compound & space group & case & method & remark & enthalpy of formation [eV atom⁻¹] & observed \\
\hline
Ca2TiSnO6 & P4/mmm & - & r²SCAN & - & -2.88 & - \\
orthorhombic NiGe & - & - & GGA-PBEsol & doubtful: it includes the strain energy of another functional's geometry & -0.37 & - \\
NbNiSi & F-43m & - & PET-OMat-S (machine-learned potential) & - & -0.38 & - \\
SnCSi4 & P2/c & - & DFT-LDA & doubtful: it includes the strain energy of another functional's geometry & 0.26 & - \\
ordered MnSb0.25As0.75 & P-6m2 & - & PW91 & doubtful: it includes the strain energy of another functional's geometry & -0.15 & - \\
Ge2MoCrTe6 & R3 & - & SevenNet-l3i5 (machine-learned potential) & doubtful: it includes the strain energy of another functional's geometry & -0.10 & - \\
KAlF4 & P4/mbm & - & MS2 & doubtful: it includes the strain energy of another functional's geometry & -3.27 & - \\
Co2Ir7Ag2Cu & Pm & - & GGA-PBE & doubtful: it includes the strain energy of another functional's geometry & 0.20 & - \\
orthorhombic Ag3Sn & - & - & PBE+D3 & doubtful: it includes the strain energy of another functional's geometry & -0.01 & formation enthalpy -16.7 kJ/mol (ε, 298 K, nominal composition Ag0.744Sn0.256, tin solution calorimetry) \\
Pt3NiSi4 & Pm & - & PW91 & doubtful: it includes the strain energy of another functional's geometry & -0.57 & - \\
Ge3Si & R3m & - & r²SCAN & - & 0.01 & - \\
CdCl2 & R-3m & sheet, 1 layer & MACE-MPA-0+D3(BJ) (machine-learned potential) & - & -1.24 & - \\
zinc blende GaSb & - & - & PBE+rVV10L & doubtful: it includes the strain energy of another functional's geometry & -0.12 & formation enthalpy -41.8 kJ/mol (298 K) \\
Mg3SSe2 & P3m1 & - & rSCAN & doubtful: it includes the strain energy of another functional's geometry & -1.53 & - \\
A15 Ta3Sn & - & - & GGA-PBEsol & - & -0.09 & - \\
Sn2SiGeO8 & P1 & - & r²SCAN+rVV10 & doubtful: it includes the strain energy of another functional's geometry & -1.92 & - \\
Mo3ReS5Te3 & Cm & ultrathin sheet, 1 monolayer & GGA-PBEsol & doubtful: it includes the strain energy of another functional's geometry & -0.53 & - \\
HfSn3S4Se2Te2 & - & ultrathin sheet & PET-OMAD-S (machine-learned potential) & - & -0.52 & - \\
ordered LuSe0.75S0.25 & Pm-3m & - & PBEsol+D3(BJ) & doubtful: it includes the strain energy of another functional's geometry & -1.74 & - \\
NiAg3 & P4/mmm & - & SevenNet-l3i5 (machine-learned potential) & doubtful: it relaxed to a cell whose proportions differ from the given one's by over 8% & 0.16 & - \\
YSc3AlN5 & Imm2 & - & PET-MAD-S 1.6 (machine-learned potential) & - & -1.89 & - \\
ilmenite CdTiO3 & - & - & SevenNet-l3i5 (machine-learned potential) & - & -2.27 & formation enthalpy -1186.6 kJ/mol (hexagonal, 298 K) \\
ε-In2S3 & - & - & SevenNet-l3i5+D3(BJ) (machine-learned potential) & - & -0.66 & In2S3 (I41/amd): formation enthalpy -360 kJ/mol (298 K, thermochemical tables) \\
ScInGaN3 & P3m1 & - & GGA-PBEsol & - & -0.67 & - \\